AgHgBiS3 [Cc]
functional: HSE06@PBE
theoretical E_g (direct): 2.322 eV

MgZn3O4 [Pmm2], under biaxial strain of +1.5% in the (001) plane, other dimensions fixed
functional: SCAN
theoretical E_g (direct): 1.603 eV
experiment: Mg0.25Zn0.75O (alloy, wurtzite, P63mc): band gap 3.8 eV (film, 300 K, optical absorption)

NaCl-type rubidium bromide
functional: r2SCAN meta-GGA
theoretical E_g (direct): 4.845 eV
experiment: band gap 7.2 eV (NaCl structure)

Ge4S7Se [R3m]
functional: GW (G₀W₀@PBE)
remark: doubtful: the step to a band edge, which was taken from another method's bands, may not hold here
theoretical E_g (direct): 0.772 eV

chalcostibite-type copper antimony diselenide, biaxial ε_∥ = +3%, (001) plane
functional: HSE06 hybrid DFT
theoretical E_g (direct): 1.083 eV

ScYO3 [P3m1], external pressure of 10 GPa
functional: MS2
theoretical E_g (direct): 4.697 eV

InGaSSe [P3m1], biaxial ε_∥ = -2.4%, (0001) plane
functional: PBE+D3(BJ)
theoretical E_g (direct): 1.092 eV

CdGePb2O4 [I4mm]
functional: r2SCAN meta-GGA
theoretical E_g (direct): 0.840 eV

CuAu-ordered Ga2AsP
functional: HSE06+D3(BJ)
theoretical E_g (direct): 2.010 eV
experiment: GaP0.5As0.5 (alloy, F-43m): smallest direct gap 2.04 eV (polycrystal, 1e+17 carriers per cm³, 300 K, electroreflectance)

orthorhombic zinc silicon nitride [Pna21], biaxial ε_∥ = +0.8%, (010) plane
functional: GGA-PBEsol
theoretical E_g (direct): 3.541 eV

In2Ga2SSe3, two-dimensional crystal, under an in-plane biaxial strain of +1.5%
functional: HSE06@PBE
theoretical E_g (direct): 2.384 eV

GeHfO3 [I4/m]
functional: r2SCAN+rVV10
theoretical E_g (direct): 2.239 eV